Calculated properties

DFT (r2SCAN) gives SrCaCl4 (Cmmm) a cell parameter a of 9.274 Å, a lattice constant b of 9.300 Å, a length of lattice vector c of 4.312 Å, a calculated density of 2.407 g/cm^3 and an average nearest-neighbor distance of 2.771 Å. vdW-DF-C09 predicts that ZrSiO4 (I41/amd) (+3% biaxial strain in the (110) plane) has a V/N of 11.2 Å^3/atom. As measured, unstrained ZrSiO4 (I41/amd) has a volume of 10.90 Å³/atom (diffraction). PET-OMat-S (machine-learned potential) predicts that TaMnIr2 (I-4m2) (remark: not the ground state; without LO-TO splitting) has a top zone-centre optical mode of 224 cm-1. PBEsol+D3(BJ) gives germanium monophosphide (R$\bar{3}$m) a calculated band gap of 0.00 eV. In the lab, GeP (C2/m) shows a band gap of 0.9 eV. DFT-PBEsol gives double perovskite strontium magnesium molybdenum oxide (I4/m) a calculated band gap of 2.27 eV. As measured, it has a band gap of 2.7 eV (powder, diffuse reflectance). hybrid DFT (HSE06) gives TaMn2Ga (P4/mmm) (remark: doubtful) a V/N of 16.0 Å^3/atom. PET-OMAD-S (machine-learned potential) predicts that rock-salt magnesium selenide has a V/N of 20.2 Å^3/atom. r2SCANh predicts that Cu1 K1 Na2 O2 (I4mm) has a calculated minimum direct band gap of 3.305 eV.